DFT results

RPBE run on full-Heusler Ni₂HfSn finished: longitudinal sound speed c_l = 4.33 km/s, shear-wave speed = 2.04 km/s, Debye characteristic temperature = 266 K [observed: Debye temperature = 280 K (calorimetric, low-temperature specific heat)]
optB88-vdW run on KLuW2O8 (C2/c) finished: longitudinal sound speed c_l = 4.50 km/s, shear-wave speed = 2.25 km/s, Debye characteristic temperature = 312 K [observed: Debye temperature = 303 K (calorimetric, T^3 term of the low-temperature heat capacity)]
revPBE run on cubic dimagnesium silicide finished: longitudinal sound speed c_l = 7.58 km/s, shear-wave speed = 4.79 km/s, Debye characteristic temperature = 560 K [observed: Debye temperature = 450 K (300 K)]
DFT (PBEsol) run on HfRh (Pm-3m) finished: longitudinal sound speed c_l = 4.02 km/s, shear-wave speed = 1.27 km/s, Debye characteristic temperature = 147 K [observed: HfRh (phase not stated): Debye temperature = 270 K (calorimetric, annealed 3 h at 1600 C)]
rev-vdW-DF2 run on PtHg₂ (P4/mmm) finished: longitudinal sound speed c_l = 2.99 km/s, shear-wave speed = 1.36 km/s, Debye characteristic temperature = 158 K [observed: Debye temperature = 167 K (tetragonal, from two-phase Hg63Pt37 sample, Mössbauer recoil-free fraction)]
DFT (PBEsol) run on zirconium silicon sulfide (P4/nmm) finished: longitudinal sound speed c_l = 7.31 km/s, shear-wave speed = 4.38 km/s, Debye characteristic temperature = 564 K
DFT (PBE) run on hcp Sc (P63/mmc) finished: longitudinal sound speed c_l = 5.67 km/s, shear-wave speed = 3.25 km/s, Debye characteristic temperature = 369 K [observed: longitudinal speed of sound = 5.57 km/s (polycrystal, transducer transit time), transverse speed of sound = 3.07 km/s (polycrystal, transducer transit time), Debye temperature = 360 K (calorimetric, low-temperature limit)]
DFT-LDA run on SmPd₂Al₃ (P6/mmm) finished: longitudinal sound speed c_l = 5.54 km/s, shear-wave speed = 3.08 km/s, Debye characteristic temperature = 396 K
vdW-DF2 run on C15 RbBi₂ finished: longitudinal sound speed c_l = 2.25 km/s, shear-wave speed = 1.02 km/s, Debye characteristic temperature = 98.9 K [observed: Debye temperature = 127 K (single crystal, calorimetric, low-temperature specific heat)]
vdW-DF2 run on chalcopyrite ZnGeAs2 (I-42d) finished: longitudinal sound speed c_l = 4.31 km/s, shear-wave speed = 2.56 km/s, Debye characteristic temperature = 284 K [observed: transverse speed of sound = 2.73 km/s, Debye temperature = 263 K (from elastic constants)]
vdW-DF-cx run on LiSn₂As₂ (R3̄m) finished: longitudinal sound speed c_l = 3.52 km/s, shear-wave speed = 1.98 km/s, Debye characteristic temperature = 227 K
DFT (r2SCAN) run on NGO (Pnma) finished: longitudinal sound speed c_l = 6.38 km/s, shear-wave speed = 3.46 km/s, Debye characteristic temperature = 506 K [observed: Debye temperature = 514.2 K (77 K, from elastic constants, ultrasonic elastic constants)]
rev-vdW-DF2 run on Pd (Fm-3m) finished: longitudinal sound speed c_l = 4.54 km/s, shear-wave speed = 2.00 km/s, Debye characteristic temperature = 270 K [observed: longitudinal speed of sound = 4540 m/s, or 4.54 km/s (fcc, 293 K), transverse speed of sound = 2.005 km/s (cubic, 0 K), Debye temperature = 270 K (fcc)]
DFT (r2SCAN) run on rock-salt sodium bromide (Fm3̄m) finished: longitudinal sound speed c_l = 3.51 km/s [observed: longitudinal speed of sound = 3.33 km/s (NaCl structure, polycrystal, derived from elastic constants and density, VRH average)]
SCAN run on zinc-blende gallium(III) antimonide (F4̄3m) finished: longitudinal sound speed c_l = 4.25 km/s, shear-wave speed = 2.48 km/s, Debye characteristic temperature = 266 K [observed: longitudinal speed of sound = 4.26 km/s (298 K), transverse speed of sound = 2.52 km/s, Debye temperature = 266 K (referred to 0 K)]
revTPSS run on cubic dimagnesium germanide finished: longitudinal sound speed c_l = 6.03 km/s, shear-wave speed = 3.80 km/s, Debye characteristic temperature = 447 K [observed: Debye temperature = 492 K (from elastic constants measured by sound velocities at 80-300 K)]
MS2 run on L12 trinickel aluminide finished: longitudinal sound speed c_l = 6.72 km/s, shear-wave speed = 3.75 km/s, Debye characteristic temperature = 551 K [observed: Debye temperature = 462 K (from elastic constants, from measured elastic moduli)]
revPBE+D3 run on NdAlGe (I4₁md) finished: longitudinal sound speed c_l = 5.15 km/s, shear-wave speed = 3.12 km/s, Debye characteristic temperature = 368 K
OFR2 run on PtAs2 (Pa-3) finished: longitudinal sound speed c_l = 5.10 km/s, shear-wave speed = 2.97 km/s, Debye characteristic temperature = 373 K [observed: Debye temperature = 325 K (approximate)]
BLYP run on body-centered cubic tantalum metal finished: longitudinal sound speed c_l = 3.96 km/s, shear-wave speed = 1.78 km/s, Debye characteristic temperature = 224 K [observed: longitudinal speed of sound = 4159 m/s (293 K), transverse speed of sound = 2036 m/s, or 2.036 km/s (293 K), Debye temperature = 247 K (bcc, 0 K)]
DFT (PBE) run on altaite (lead(II) telluride) finished: longitudinal sound speed c_l = 3.00 km/s, shear-wave speed = 1.75 km/s, Debye characteristic temperature = 169 K [observed: longitudinal speed of sound = 2910 m/s (rock-salt, ultrasonic), transverse speed of sound = 1600 m/s (NaCl type), Debye temperature = 135.9 K (diffraction, average of cation and anion sublattice values from atomic displacements, laboratory powder XRD)]
DFT (PBEsol) run on BaIrO3 (Pm-3m) finished: longitudinal sound speed c_l = 5.38 km/s, shear-wave speed = 2.73 km/s, Debye characteristic temperature = 389 K [observed: BaIrO3 (3C): Debye temperature = 335 K (calorimetric, low-temperature specific heat)]
rVV10 run on zinc-blende gallium(III) phosphide (F4̄3m) finished: longitudinal sound speed c_l = 5.98 km/s, shear-wave speed = 3.56 km/s, Debye characteristic temperature = 421 K [observed: longitudinal speed of sound = 6.32 km/s (298 K), transverse speed of sound = 3.75 km/s, Debye temperature = 450 K (zincblende)]
AM05 run on hcp zinc metal finished: longitudinal sound speed c_l = 4.37 km/s, shear-wave speed = 2.49 km/s, Debye characteristic temperature = 329 K [observed: longitudinal speed of sound = 4210 m/s (rolled), transverse speed of sound = 2.44 km/s (polycrystal, 295 K), Debye temperature = 327 K (low-temperature value)]